DFT results

We ran optB88-vdW on HfPtS2Se2 [P2/m] and found that its formation energy from the elements is -1.00 eV atom⁻¹. When EuTiO2S [P4/mmm] is calculated with MACE-MPA-0 (machine-learned potential), the cell volume per atom is 15.1 A^3/atom. Experimentally, unstrained Na2MoO4 (Fd-3m) has a volume of 13.50 Å³/atom (298 K, diffraction). We ran PBEsol on alpha-sodium molybdate (+0.5% uniaxial strain along [001]) and found that its cell volume per atom is 13.4 A^3/atom. Measurements on Au (Fm-3m) at ambient pressure find a volume of 16.88 Å³/atom (293 K, diffraction). When face-centered cubic gold (at 16 GPa) is calculated with PBE+D3(BJ), the cell volume per atom is 16.2 A^3/atom. As measured, ZnS (F-43m) has a bulk modulus of 77.6 GPa (zincblende). We ran PET-MAD-S 1.6 (machine-learned potential) on zinc blende ZnS [F-43m] and found that its compression modulus is 75 GPa. When LaYGa2O6 [R32] (at 5 GPa) is calculated with LDA, the electron effective mass m* is 0.51 m_0. We ran MACE-MPA-0 (machine-learned potential) on B2NP [P3m1] and found that its isotropic shear modulus μ (Hill approximation) is 91.62 GPa, its E_VRH is 236.3 GPa, its C11 is 278.6 GPa, its C12 is 108.8 GPa, its C13 is 120.4 GPa and its C33 is 483.9 GPa. We ran SevenNet-l3i5 (machine-learned potential) on AlBN2 [R3m] and found that its formation energy from the elements is -0.96 eV atom⁻¹.